DFT results

Q: What does r²SCAN give for Fe3CoPdNi3 (Pmm2)?
A: The cell length a is 3.520 Å, the unit cell dimension b is 3.643 Å, the unit cell dimension c is 7.302 Å, the mass density is 9.028 g/cm3, the average nearest-neighbor distance is 2.494 Å and the average distance from Pd to its 12 nearest neighbors is 2.576 Å.

Task: estimate the PET-MAD-S 1.6 (machine-learned potential) result for Po-site I (I_Po) in ThOPo (P4/nmm) (on 1 of 8 sublattice sites).
Answer: substitutional energy -0.62 eV

Q: What does PBEsol+DMFT give for the RuP3(001) surface (P-1) (18.1 Å thick)?
A: The calculated energy band gap is 0.00 eV.

Task: estimate the HSE06 result for a neutral vacancy on the O sublattice (V_O) (site 5 of 5) in Lu2Si2O7 (P2_1/m) (calculated in a cell of 44 atoms).
Answer: calculated width of the largest electronic gap close to E_F 4.795 eV and calculated gap between the highest occupied and lowest unoccupied levels 4.795 eV
As measured, undoped Lu2Si2O7 (C2/m) has an optical gap of 7.15 eV (10 K, exciton peak in synchrotron VUV luminescence excitation).

Q: What does HSE06 give for Mo-site Re (Re_Mo) in MoP (P3m1) (on 1 of 18 sublattice sites)?
A: The substitutional energy is 0.70 eV.

Task: estimate the r²SCAN result for Cs-site Rb (Rb_Cs) in cubic CsK2Sb (on 1 of 8 sublattice sites).
Answer: cell length a 8.633 Å, mean distance between the dopant and its 8 nearest neighbours 3.723 Å and change in average atomic volume -0.440 %

Q: What does HSE06 give for CsCuCdS2 (Cmme)?
A: The calculated energy band gap is 3.11 eV.

Task: estimate the PBEsol+DMFT result for CoNiAgCu (Pmm2).
Answer: largest persistent d-electron local moment in the paramagnet 1.455 Bohr magnetons and maximum equal-time d-shell moment 1.792 Bohr magnetons

Task: estimate the r²SCAN result for TaMo3Se6Te2 (P1).
Answer: DOS within ~0.4 eV of E_F 0.364 states/eV per atom

Task: estimate the HSE06 result for the Sc6MnAs2(10-10) surface (P-62m) (6.2 Å thick).
Answer: vacuum work function 2.85 eV

Q: What does r²SCAN+D3(BJ)-ATM give for Zn-site Ga (Ga_Zn) in Mg2HgZnTe4 (P-4m2) (on 1 of 4 sublattice sites)?
A: The calculated gap between the highest occupied and lowest unoccupied levels is 0.000 eV.

Q: What does PBEsol give for the Mg3Y3AgZn2(10-10) surface (P-62m) (6.5 Å thick)?
A: The γ_surf is 1.31 J/m².

Task: estimate the r²SCAN result for Si-site Sb (Sb_Si) in Mg2SiO4 (Cmc2_1) (on 1 of 6 sublattice sites).
Answer: cell length a 2.840 Å, unit cell dimension b 9.520 Å, unit cell dimension c 9.452 Å, mean distance between the dopant and its 6 nearest neighbours 2.089 Å and change in average atomic volume 5.241 %

Task: estimate the HSE06 result for Ni substituting for Cu in CaCuSn (P4/nmm) (1 in 8).
Answer: DOS within ~0.4 eV of E_F 0.412 states/eV per atom

Task: estimate the RS-DDH result for PbCO3 (R32).
Answer: calculated energy band gap 5.31 eV
Experiment gives PbCO3 (Pnma) a band gap of 4.4 eV.

Task: estimate the N12 result for a neutral vacancy on the Rh sublattice (V_Rh) in Nb4Rh (R-3m) (in the niobium-rich limit, using a cell of 35 atoms) (remark: doubtful: it includes the strain energy of another functional's geometry).
Answer: defect formation enthalpy ΔH_f 3.08 eV